According to hybrid DFT (HSE06), CrAu5 in Cmmm has a net magnetization of 0.00 μ_B/atom.
According to hybrid DFT (HSE06), Cd3Mn3Se4Te2 in P3m1 (on the lattice of Mg3Mn3Se4Te2) has a net magnetization of 1.25 μ_B/atom.
According to LDA+SOC, Ti3Mg5 in Pmmm (on the lattice of Ti3In5) has a net magnetization of 0.02 μ_B/atom.
At the DFT-PBEsol level, VCr3B8 in P6/mmm shows a net magnetization of 0.19 μ_B/atom.
At the DFT-PBEsol level, ordered SrPdMnSi1.5Ge0.5 in C2 shows a net magnetization of 0.56 μ_B/atom.
At the WC level, Sc6TaVO2 in Fm-3m shows a net magnetization of 0.25 μ_B/atom.
At the r2SCAN+rVV10 level, Cs2NiPdCoS4 in C2/m shows a net magnetization of 0.11 μ_B/atom.
At the DFT (r2SCAN) level, CmNi2 in Fd-3m shows a net magnetization of 0.00 μ_B/atom.
According to DFT-PBEsol, Mn2CoAl in F-43m (+3% biaxial strain in the (110) plane, other dimensions held) (remark: doubtful) has a net magnetization of 0.50 μ_B/atom. In experiments on Mn2CoAl (F-43m), the net moment is 0.482 μB/atom (on a polycrystal).
According to optB86b-vdW, TiTa2CN2 in P3m1 (on the lattice of TiW2CN2) has a net magnetization of 0.09 μ_B/atom.
According to WC, LaCo2Ge2 in I4/mmm (on the lattice of LaAu2Ge2) has a net magnetization of 0.32 μ_B/atom.
According to hybrid DFT (HSE06), RbCeS2 in R-3m has a net magnetization of 0.25 μ_B/atom.